Calculated properties

Within DFT (r2SCAN), gadolinium oxycarbonate (Gd2O2(CO3)) (space group No. 60) is found to have a theoretical minimum direct energy gap of 4.38 eV. Within hybrid DFT (HSE06), Be2Ga5P5Se2 (space group Pmn21) is found to have a theoretical minimum direct energy gap of 2.25 eV, a calculated density of 4.13 g/cc and a ΔE vs. competing phases of 22 meV/atom. HfBa3O5 (space group No. 140) was studied in hybrid DFT (HSE06), where its theoretical minimum direct energy gap equals 4.21 eV. MgZnF4 (space group Cmmm) was studied in hybrid DFT (HSE06), where its theoretical minimum direct energy gap equals 7.62 eV. Within hybrid DFT (HSE06), Ga4Zn4BaCs2Sb8O32 (space group No. 3) is found to have a theoretical minimum direct energy gap of 3.51 eV. Within hybrid DFT (HSE06), Be2SeS (space group No. 186) is found to have a theoretical minimum direct energy gap of 5.27 eV, a calculated density of 3.42 g/cc and a ΔE vs. competing phases of 23 meV/atom. Within hybrid DFT (HSE06), actinium nitride (AcN) (space group No. 225) is found to have a theoretical minimum direct energy gap of 0.51 eV. Ca3N4 (space group No. 2) was studied in hybrid DFT (HSE06), where its theoretical minimum direct energy gap equals 1.12 eV. Within hybrid DFT (HSE06), AlAsS4 (space group No. 112) is found to have a theoretical minimum direct energy gap of 3.40 eV and a theoretical band gap with SOC of 3.26 eV. RhAlBeO4 (space group No. 62) was studied in hybrid DFT (HSE06), where its theoretical minimum direct energy gap equals 3.74 eV, its calculated density equals 5.45 g/cc and its ΔE vs. competing phases equals -7 meV/atom. Within hybrid DFT (HSE06), LuPaO4 (space group R-3m) is found to have a theoretical minimum direct energy gap of 4.90 eV. InTlNa2SeS3 (space group No. 160) was studied in hybrid DFT (HSE06), where its theoretical minimum direct energy gap equals 1.42 eV and its theoretical band gap with SOC equals 0.97 eV. Ca4Cd5O8(OH)F (space group P-3m1) was studied in HSE06+D3, where its theoretical minimum direct energy gap equals 2.22 eV, its theoretical band gap with SOC equals 2.21 eV, its calculated density equals 5.88 g/cc and its ΔE vs. competing phases equals 27 meV/atom. In the lab, Cu2PbSiS4 (α, trigonal) shows a band gap of 1.69 eV and a density of 5.0664 g/cm³ (calculated from X-ray cell). Within hybrid DFT (HSE06), Cu2PbSiS4 (space group No. 31) is found to have a theoretical minimum direct energy gap of 2.54 eV, a theoretical band gap with SOC of 1.67 eV, a calculated density of 4.87 g/cc and a ΔE vs. competing phases of 22 meV/atom. Within hybrid DFT (HSE06), Be3SiPS2Cl3 (space group Fmm2) is found to have a theoretical minimum direct energy gap of 4.07 eV. Within hybrid DFT (HSE06), NdHfGeTaO8 (space group No. 5) (remark: 4f levels left out) is found to have a theoretical minimum direct energy gap of 5.69 eV. Within hybrid DFT (HSE06), KTiO4H3 (space group No. 148) is found to have a theoretical minimum direct energy gap of 6.93 eV, a calculated density of 2.07 g/cc and a ΔE vs. competing phases of 37 meV/atom. WSi2P4 (space group No. 160) was studied in DFT (r2SCAN), where its theoretical minimum direct energy gap equals 0.90 eV. Measurements on Ag2SO4 (Fddd) find an optical gap of 3.86 eV (at room temperature, by diffuse reflectance, on a polycrystalline sample) and a density of 5.45 g/cm³ (orthorhombic, 302.4 K). Within hybrid DFT (HSE06), orthorhombic silver sulfate (space group No. 70) is found to have a theoretical minimum direct energy gap of 3.29 eV, a theoretical band gap with SOC of 3.08 eV, a calculated density of 5.21 g/cc and a ΔE vs. competing phases of -53 meV/atom. Ra2Ba2O(O2)3 (space group Pmma) was studied in hybrid DFT (HSE06), where its theoretical minimum direct energy gap equals 3.98 eV. BiLi2SbO6 (space group No. 17) was studied in hybrid DFT (HSE06), where its theoretical minimum direct energy gap equals 2.73 eV. Within hybrid DFT (HSE06), RbKLi2O2 (space group C2/m) is found to have a theoretical minimum direct energy gap of 4.10 eV. Within hybrid DFT (HSE06), GeSbSe2Br (space group No. 166) is found to have a theoretical minimum direct energy gap of 0.94 eV. Ba2GaSbO6 (space group Fm-3m) was studied in hybrid DFT (HSE06), where its theoretical minimum direct energy gap equals 2.14 eV and its theoretical band gap with SOC equals 2.14 eV.